Calculated properties

1. SrHgO2 in #166: r2SCAN net magnetization 0.00 μB per atom
2. Tl(AsF6)F2 in #1: G₀W₀@r2SCAN theoretical G₀W₀ gap 5.70 eV
3. yttrium oxide iodide in #129: HSE06+D3 theoretical smallest valence-to-conduction band separation at the same k-point 4.63 eV, crystal density 5.73 g/cm^3, energy relative to the most stable decomposition products -126 meV atom⁻¹
4. HfN/HfO2 (2.5 nm)/SiO2 (0.4 nm) with 2 Al in the cap plane and 2 N in the oxygen plane: drift-diffusion with the PBEsol/HSE06 barrier VT 0.921 V
5. La2ScNi2 in #148: r2SCAN V/N 23.2 Å³/atom
6. ordered In0.5Al0.5S in #15: r2SCAN+rVV10 crystal density 3.60 g/cm^3, energy relative to the most stable decomposition products 62 meV atom⁻¹, cohesive energy per atom 4.08 eV/atom
7. tetragonal tungsten silicide(110) slab in #139: RPBE N adsorption energy (RPBE) -0.59 eV, O adsorption energy (RPBE) -0.65 eV, nitrogen adsorption energy minus oxygen adsorption energy calculated with the RPBE functional 0.06 eV
8. RbLiZnO2 in #15: r2SCAN net magnetization 0.00 μB per atom
9. ZrNi2Al5 in I4/mmm: r2SCAN crystal density 4.93 g/cm^3, energy relative to the most stable decomposition products 3 meV atom⁻¹, cohesive energy per atom 4.74 eV/atom, density of states at the Fermi energy 0.29 per eV per atom
10. SnSe:Na ([Na] = 10^19.3 cm⁻³, growth temperature 490 °C, anion share 1): VASP (PBEsol) log₁₀ of the valence-band hole concentration in cm⁻³ 20.10, acceptor ionization energy 0.00147 eV, log₁₀ of the concentration of compensating charges in cm⁻³ 13.38, supersaturation in energy terms -0.359 eV
11. Rb2MgCl4 in I4/mmm: a fit to the RPA's screening (on r2SCAN's bands) screening parameter 1.27 Å⁻¹
12. InP grown in a hydrogen ambient (10^0 bar, 1000 °C, anion share 0.7) with Mg at a doping level of 10^18.4 cm⁻³: our DFT code (r2SCAN) log₁₀ of the valence-band hole concentration in cm⁻³ 18.31, supersaturation in energy terms -0.624 eV
13. β-cuprous mercuric iodide(101) slab: r2SCAN+rVV10 electron affinity (semilocal DFT) 4.31 eV, VBM depth below vacuum (semi-local functional) 5.27 eV
14. rutile tin(IV) oxide in #136: r2SCAN crystal density 6.90 g/cm^3, energy relative to the most stable decomposition products -514 meV atom⁻¹, cohesive energy per atom 4.85 eV/atom; vs measured: density 6.9 g/cm³ (tetragonal), cohesive energy 1370 kJ/mol (tetragonal, atomization energy at 0 K)
15. Cu2O:K ([K] = 10^15.1 cm⁻³, growth temperature 880 °C, anion share 0): VASP (PBEsol) acceptor ionization energy 0.145 eV
16. TlAg2AuTe2(110) slab in #12: r2SCAN+rVV10 (remark: perhaps lowered by a distortion) surface energy σ 0.42 J m⁻²
17. TlBi(AsO4)2 in #6: r2SCAN+rVV10 net magnetization 0.00 μB per atom
18. Ba incorporated in a 30-nanometer Ga24In12N36 film: VASP (PBE+U) trap level above the valence band edge 0.9872 eV, activation energy for electron capture 0.228 eV, common logarithm of the Shockley–Read–Hall recombination lifetime -7.19 s
19. double perovskite strontium aluminum niobate: r2SCAN+rVV10 crystal density 5.54 g/cm^3, energy relative to the most stable decomposition products -67 meV atom⁻¹, cohesive energy per atom 6.52 eV/atom
20. LaEuAsSe in #123: the Hubbard-I limit (on PBEsol, with multiplets scaled to measurement) f-ion valence in the Hubbard-I approximation 2
21. SnS, doped with 10^18 cm⁻³ Na, grown at 500 °C with anion share 1 and 10^−2.5 bar of hydrogen, annealed at 275 °C: HSE (33% exact exchange) (remark: hydrogen from H2 or its compound with the anion, whichever gives it the lower chemical potential) acceptor ionization energy 0.00140 eV
22. lithium permanganate in #63: r2SCAN+rVV10 net magnetization 0.00 μB per atom
23. NiGeTe in #29: r2SCAN V/N 18.6 Å³/atom
24. Cu3Pd layer on the (111) face of copper held at 150 °C: our DFT code (PBE) lowest exchange energy Eex with the second layer 0.08 eV, ΔE_ads(CO) -0.994 eV, C–O stretching wavenumber of CO adsorbed at a top site 2053 cm^-1